SnSi3 in P3m1, +1.6% uniaxial strain along [11-20] by LDA (remark: without LO-TO splitting) -> ω_max(Γ) 460 cm⁻¹
cubic Ru2Hg2O7 in Fd-3m by r2SCAN+rVV10 -> calculated band-gap energy 0.00 eV
tetragonal PtH4 in I4_1md, -1% (001) biaxial strain by GGA-PBEsol -> calculated band-gap energy 2.18 eV
monoclinic AgBi2 in P2_1/m by HSEsol -> calculated band-gap energy 0.00 eV [expt.: AgBi2 (phase not stated): band gap = 0 eV (a metal, no gap)]
monoclinic HfTiNb2Si4 in Pm, -0.75% (100) biaxial strain by PET-OMAD-S (machine-learned potential) -> strain energy 1.712 meV per atom, mean in-plane normal stress in the tension-positive convention -2.450 GPa
orthorhombic ZnPtO3 in Cmcm, at 6 GPa by RPBE (remark: doubtful) -> hole effective mass (harmonic mean over directions) 1.399 m₀
orthorhombic Pb2SSe in Imma by PET-MAD-S 1.6 (machine-learned potential) -> shear modulus (VRH average) 24.67 GPa, isotropic Young's modulus in the Voigt–Reuss–Hill (VRH) scheme 63.86 GPa, ω_max(Γ) of the simulation cell 200.1 cm⁻¹, total energy with respect to the Pmm2-ordered phase -3.138 meV per atom, Voigt-Reuss-Hill Poisson ratio ν_VRH 0.294, longitudinal wave velocity of the polycrystalline aggregate 3.305 km s⁻¹
NiAs-type TiSe by GGA-PBEsol -> calculated band-gap energy 0.00 eV
hexagonal Au2Cu2InAl in P-6m2 by LDA -> calculated band-gap energy 0.00 eV
rhombohedral NaCuCl2 in R-3m by LDA (remark: doubtful) -> hole effective mass (harmonic mean over directions) 1.803 m₀
monoclinic K3GdP2O8 in P2_1/m by PBE+U -> a 7.547 Å, b-axis lattice constant 5.727 Å, length of lattice vector c 9.541 Å, cell angle beta (conventional cell) 91.10 degrees [expt.: a = 7.415, b = 5.621, c = 9.445 Å (single crystal, 293 K, single-crystal X-ray diffraction, on the paper's own axes)]
rhombohedral CaNd2FeO6 in R-3 by MACE-MPA-0 (machine-learned potential) -> C44 20.43 GPa
hexagonal La2HfN2Te2 in P-6m2 by r²SCAN -> D_calc 7.533 g/cm3, mean NN distance 2.585 Å, a 3.745 Å, length of lattice vector c 13.42 Å, average distance from the Te site to its 4 nearest neighbors 3.075 Å
ZrAsBr, sheet, +2.4% uniaxial strain in its plane, at right angles to a shortest lattice vector, other dimensions held by PW91 (remark: doubtful) -> VBM depth below vacuum 5.30 eV
tetragonal HfWO5 in I4mm by vdW-DF (remark: doubtful) -> conduction-band effective mass 0.46 m₀
HfZrS4 in Pmmn by LDA -> formation enthalpy -1.52 eV/atom